At the PBEsol level, FeSi2 (space group Cmce) (+3% biaxial strain in the (100) plane) shows a hole mass (harmonic mean over directions) of 0.266 m_e, an energy relative to the unstrained cell of 30.29 meV/atom and a mean in-plane stress, positive in tension of 12.58 GPa. Experimentally, unstrained FeSi2 (Cmce) has a hole mass of 0.9 m_e (multi-band fit to Udono's measured conductivity).

According to r2SCAN+D3(BJ), triclinic C48H20Cl4 (space group #2) (at 2 GPa) has a volume of 9.2 Å³/atom. Experimentally, C48H20Cl4 (P-1) at ambient pressure has a volume of 10.75 Å³/atom (200 K, diffraction).

According to PBEsol, Al7As4Sb3 (space group R3) has a theoretical smallest direct gap of 1.530 eV.

According to PET-MAD-S 1.6 (machine-learned potential), Nb2PdS4 (space group C2/m) has a shear modulus (Hill average) of 24.30 GPa, a Young's modulus (Hill average) of 66.70 GPa, a Poisson's ratio (Hill average) of 0.373, a longitudinal speed of sound in a polycrystal of 4.614 km/s, a transverse speed of sound in a polycrystal of 2.079 km/s and an elastic Debye temperature of 267.6 K.

According to r2SCAN, rhombohedral Fe4CoSi2 (space group #166) has a net magnetic moment of 1.26 μB/atom.

According to rev-vdW-DF2, monoclinic TlHCl2 (space group #11) has a lattice constant a of 4.671 Å, a lattice constant b of 4.512 Å, a lattice constant c of 9.899 Å, a density of 4.448 g/cm³, a mean distance to the nearest neighbour of 1.958 Å and a β of the conventional cell of 98.52 °.

At the PBEsol level, orthorhombic Ag3SCl2 (space group #71) shows a volume of 19.2 Å³/atom.

According to PBEsol, tetragonal Ag2UO4 (space group #139) has a hole mass (harmonic mean over directions) of 1.127 m_e, a shear modulus (Hill average) of 25.85 GPa, a Young's modulus (Hill average) of 72.03 GPa, an elastic constant C11 of 176.7 GPa and an elastic constant C12 of 79.71 GPa.